rhombohedral Au3 Bi2 K3 (#166) by r²SCAN shifted to the HSE06 gap + SOC -> ordinary-ray index of refraction at a wavelength of 589 nm 4.52, refractive index nc at 589 nm 4.48
monoclinic K1 Np1 O8 V2 (#12) by r²SCAN shifted to the HSE06 gap -> n (λ = 589 nm, E at 46° to c) 1.92, index of refraction for b-polarized light (589 nm) 1.95, index of refraction at 43° to the a-axis for a wavelength of 589 nm 1.96
tetragonal Nb1 O8 Sc1 Si2 (#119) by r²SCAN shifted to the HSE06 gap -> ordinary-ray index of refraction at a wavelength of 589 nm 2.02, refractive index nc at 589 nm 2.09
orthorhombic Na2 O2 Pb1 (#60) by r²SCAN shifted to the HSE06 gap -> refractive index na at 589 nm 2.11, index of refraction for b-polarized light (589 nm) 2.17, refractive index nc at 589 nm 2.17
Ag3AsS3 (R3c) by r²SCAN shifted to the HSE06 gap -> ordinary-ray index of refraction at a wavelength of 589 nm 3.04, refractive index nc at 589 nm 2.78; vs experiment: refractive index 2.7318 (at 4620 nm, in the basal plane), refractive index 2.739 (proustite, along c)
tetragonal Ag2 F6 Mn1 (#136) by r²SCAN+U shifted to the HSE06 gap -> ordinary-ray index of refraction at a wavelength of 589 nm 2.25, refractive index nc at 589 nm 2.02
orthorhombic O6 Rb1 Ta1 W1 (#74) by r²SCAN shifted to the HSE06 gap -> refractive index na at 589 nm 2.17, index of refraction for b-polarized light (589 nm) 2.18, refractive index nc at 589 nm 2.18
tetragonal Cs1 Ga9 K2 (#119) by r²SCAN shifted to the HSE06 gap -> ordinary-ray index of refraction at a wavelength of 589 nm 4.30, refractive index nc at 589 nm 6.50
monoclinic F19 Fe3 Sr5 (#9) by r²SCAN+U shifted to the HSE06 gap -> n (λ = 589 nm, E at 3° to c) 1.52, index of refraction for b-polarized light (589 nm) 1.54, refractive index at 589 nm nearly parallel to a* 1.54
Bi3AsTe3 (P21/m) by r²SCAN+rVV10 shifted to the HSE06 gap -> n (λ = 589 nm, E at 12° to c) 2.61, index of refraction for b-polarized light (589 nm) 3.78, index of refraction at 13° to the a-axis for a wavelength of 589 nm 4.19
rhombohedral F15 In1 Zr3 (#167) by r²SCAN shifted to the HSE06 gap -> ordinary-ray index of refraction at a wavelength of 589 nm 1.58, refractive index nc at 589 nm 1.59
hexagonal Cs1 Gd1 S1 Se1 (#186) by r²SCAN+rVV10 shifted to the HSE06 gap -> ordinary-ray index of refraction at a wavelength of 589 nm 2.42, refractive index nc at 589 nm 2.33
CeScO3 (Pnma) by r²SCAN+U shifted to the HSE06 gap -> refractive index na at 589 nm 2.08, index of refraction for b-polarized light (589 nm) 2.06, refractive index nc at 589 nm 2.09
Y2Mn3Sb3O14 (C2/m) by r²SCAN+U shifted to the HSE06 gap -> n(589 nm) nearly ⊥ ab 1.94, index of refraction at 9° to the a-axis for a wavelength of 589 nm 2.00, index of refraction for b-polarized light (589 nm) 2.01
monoclinic Cl7 K3 Pa1 (#8) by r²SCAN+rVV10 shifted to the HSE06 gap -> index of refraction at 8° to the a-axis for a wavelength of 589 nm 1.62, n(589 nm) nearly ⊥ ab 1.64, index of refraction for b-polarized light (589 nm) 1.65
CdAs2 (P21/c) by r²SCAN+rVV10 shifted to the HSE06 gap -> refractive index nc at 589 nm 3.47, refractive index n at 589 nm for polarisation normal to (100) 3.78, index of refraction for b-polarized light (589 nm) 3.88
rhombohedral Ba3 Bi1 K1 O6 (#167) by r²SCAN shifted to the HSE06 gap -> ordinary-ray index of refraction at a wavelength of 589 nm 2.03, refractive index nc at 589 nm 2.01
monoclinic Ag1 Cl5 Ga1 Na1 (#15) by r²SCAN+rVV10 shifted to the HSE06 gap -> refractive index nc at 589 nm 1.71, refractive index n at 589 nm for polarisation normal to (100) 1.73, index of refraction for b-polarized light (589 nm) 1.77
triclinic Ag1 Cl4 Tc1 (#2) by r²SCAN+rVV10 shifted to the HSE06 gap -> refractive index at 589 nm for light polarized at 30° to b 2.38, refractive index at 589 nm for light polarized at 62° to b 2.46, index of refraction at 16° to the a-axis for a wavelength of 589 nm 2.55
Ga4SnO8 (C2/m) by r²SCAN shifted to the HSE06 gap -> index of refraction at 22° to the a-axis for a wavelength of 589 nm 1.84, n (λ = 589 nm, E at 12° to c) 1.86, index of refraction for b-polarized light (589 nm) 1.89
trigonal Al2 O9 Pu1 Sr3 (#164) by r²SCAN shifted to the HSE06 gap -> ordinary-ray index of refraction at a wavelength of 589 nm 2.20, refractive index nc at 589 nm 2.21
Ag10Ge4O13 (P-1) by r²SCAN shifted to the HSE06 gap -> index of refraction at 9° to the a-axis for a wavelength of 589 nm 2.36, refractive index at 589 nm for light polarized at 6° to b 2.39, n(589 nm) nearly ⊥ ab 2.41
stannite-type Cu2FeGeS4 by r²SCAN shifted to the HSE06 gap -> ordinary-ray index of refraction at a wavelength of 589 nm 3.15, refractive index nc at 589 nm 3.25
triclinic Fe1 O8 P2 Pa1 (#2) by r²SCAN+U shifted to the HSE06 gap -> refractive index at 589 nm for light polarized at 58° to b 1.75, index of refraction at 29° to the a-axis for a wavelength of 589 nm 1.76, n(589 nm) nearly ⊥ ab 1.81
hexagonal Na1 Nb1 Te2 (#194) by r²SCAN+rVV10 shifted to the HSE06 gap -> ordinary-ray index of refraction at a wavelength of 589 nm 3.45, refractive index nc at 589 nm 3.05
BaDy2PdO5 (P4/mbm) by r²SCAN shifted to the HSE06 gap -> ordinary-ray index of refraction at a wavelength of 589 nm 2.17, refractive index nc at 589 nm 2.27
KAgC2 (P4/mmm) by r²SCAN shifted to the HSE06 gap -> ordinary-ray index of refraction at a wavelength of 589 nm 1.75, refractive index nc at 589 nm 2.24
trigonal Cl6 Hf1 Sn1 (#163) by r²SCAN+rVV10 shifted to the HSE06 gap -> ordinary-ray index of refraction at a wavelength of 589 nm 2.10, refractive index nc at 589 nm 1.94
TlBiZn2Cl8 (R-3) by r²SCAN+rVV10 shifted to the HSE06 gap -> ordinary-ray index of refraction at a wavelength of 589 nm 2.02, refractive index nc at 589 nm 2.04
C6H4Cl8N2P4 (P21/c) by r²SCAN+rVV10 shifted to the HSE06 gap -> n (λ = 589 nm, E at 11° to c) 1.86, index of refraction for b-polarized light (589 nm) 1.88, index of refraction at 13° to the a-axis for a wavelength of 589 nm 1.97
rhombohedral As1 Ce1 N1 Sn1 (#166) by r²SCAN+rVV10 shifted to the HSE06 gap -> ordinary-ray index of refraction at a wavelength of 589 nm 4.15, refractive index nc at 589 nm 4.23
rhombohedral Ag1 S2 Sc1 (#160) by r²SCAN shifted to the HSE06 gap -> ordinary-ray index of refraction at a wavelength of 589 nm 2.92, refractive index nc at 589 nm 2.91